Simulation summary

We ran PET-MAD-S 1.6 (machine-learned potential) on Ga4In3P5As2 (space group R3m) (+3% biaxial strain in the (0001) plane) and found that its volume is 24 Å³ per atom.

Experiment gives C7H5Br2NO2 (P-1) at ambient pressure a volume of 12.35 Å³/atom (293 K, diffraction). We ran r2SCAN+D3(BJ) on C7H5Br2NO2 (space group P-1) (at 4.5 GPa) and found that its volume is 10 Å³ per atom.

Experiment gives Pb4Fe3O8Cl (P4mm) at ambient pressure a volume of 14.70 Å³/atom (diffraction). We ran PBEsol on hematophanite (Pb4Fe3O8Cl) (at 3 GPa) and found that its volume is 14 Å³ per atom.

We ran PBEsol on AuCu2GaS4 (space group P1) and found that its volume is 19 Å³ per atom.

In experiments on Bi2STe2 (R-3m), the volume is 32.29 Å³/atom (diffraction). When Bi2STe2 (space group Cm) is calculated with r2SCAN+D3(BJ), the volume is 32 Å³ per atom.

We ran MACE-MPA-0 (machine-learned potential) on TaWMoN3 (space group R3) (+0.75% uniaxial strain along [0001]) and found that its volume is 10 Å³ per atom.

When SrScAgTe3 (space group C2/m) is calculated with WC, the volume is 29 Å³ per atom.

We ran r²SCAN on HfTa5C3Ge3 (space group P3m1) and found that its volume is 17 Å³ per atom.

We ran r²SCAN on SrAu2Ga2 (space group P4/nmm) and found that its volume is 21 Å³ per atom.

When RhGe2 (space group Fm-3m) is calculated with PBEsol, the volume is 17 Å³ per atom.

We ran SOGGA on Ce3Co2Zn2 (space group C2/m) (at 9 GPa) and found that its volume is 17 Å³ per atom.

When Ge4Se3Te (space group Pm) (-0.8% uniaxial strain along [010]) is calculated with optPBE-vdW, the volume is 27 Å³ per atom.